Simulation summary

sodium yttrium oxide in #15; HSE06 hybrid DFT; calculated least direct gap: 5.96 eV; calculated band gap with spin-orbit coupling: 5.95 eV
Ag5O4Si in #58; HSE06 hybrid DFT; calculated least direct gap: 1.79 eV; calculated band gap with spin-orbit coupling: 1.52 eV
Br3Cl3Na8O in #166; HSE06 hybrid DFT; calculated least direct gap: 3.78 eV; calculated band gap with spin-orbit coupling: 3.78 eV
MgRb2Sn in #63; HSE06 hybrid DFT; calculated least direct gap: 0.71 eV; calculated band gap with spin-orbit coupling: 0.44 eV; calculated least direct gap with spin-orbit coupling: 0.71 eV
CdF6GaTl in #74; HSE06 hybrid DFT; calculated least direct gap: 5.76 eV; calculated band gap with spin-orbit coupling: 5.61 eV; calculated least direct gap with spin-orbit coupling: 5.68 eV
GaSF in P3m1; HSE06 hybrid DFT; calculated least direct gap: 4.56 eV; calculated band gap with spin-orbit coupling: 4.55 eV
thorium oxysulfide in #129; HSE06 hybrid DFT; calculated least direct gap: 2.05 eV; calculated band gap with spin-orbit coupling: 1.91 eV; calculated least direct gap with spin-orbit coupling: 1.91 eV; vs experiment: band gap = 2.22 eV (single crystal, single-crystal optical absorption), optical gap = 2.22 eV (at an unstated temperature, by optical absorption, on a single crystal)
BiO4Rb2Tl in #82; r2SCAN meta-GGA; calculated least direct gap: 1.67 eV; calculated band gap with spin-orbit coupling: 1.01 eV